Calculated properties

We ran r²SCAN on copper(II) sulfide [No. 166] and found that its density is 4.55 g/cm³, its energy above competing phases is 51 meV/atom, its cohesive energy is 3.66 eV/atom and its states at Fermi level is 0.38 per eV per atom. In the lab, CuS (P63/mmc) shows a cohesive energy of 3.473 eV per atom (standard enthalpy of atomisation at 298 K). In the lab, CuS (hexagonal, P63/mmc) shows a density of 4.6 g/cm³ (298 K).
When lithium aluminum disulfide [No. 26] is calculated with HSE, the calculated least direct gap is 4.46 eV.
When Cs$_2$Se$_2$ [No. 189] is calculated with r2SCAN+rVV10, the density is 4.08 g/cm³, the energy above competing phases is 28 meV/atom and the cohesive energy is 2.89 eV/atom.
When KIn(CN2)2 [R-3m] is calculated with HSE, the calculated band gap is 3.59 eV.
When LiCo$_3$S$_8$ [No. 148] is calculated with r²SCAN, the density is 4.18 g/cm³, the energy above competing phases is 14 meV/atom, the cohesive energy is 3.81 eV/atom and the states at Fermi level is 0.26 per eV per atom.
When Mn$_3$Fe$_3$Si$_2$P [No. 189] (double counting: fixed, kelvin: 600) is calculated with PBEsol+DMFT at 600 K with a fixed double counting, paramagnetic, the paramagnet's gap by DMFT is 0.0 eV, the paramagnet's largest lasting local moment along one axis by DMFT is 2.7 μB and the largest instantaneous local moment along one axis by DMFT is 3.08 μB.
When NaRhF6 [I-4m2] is calculated with HSE, the calculated band gap is 2.26 eV.
When γ-platinum dibismuthide is calculated with GGA-PBE, the calculated band gap is 0.00 eV. In the lab, it shows a band gap of 0 eV (trigonal layered, metallic, no gap).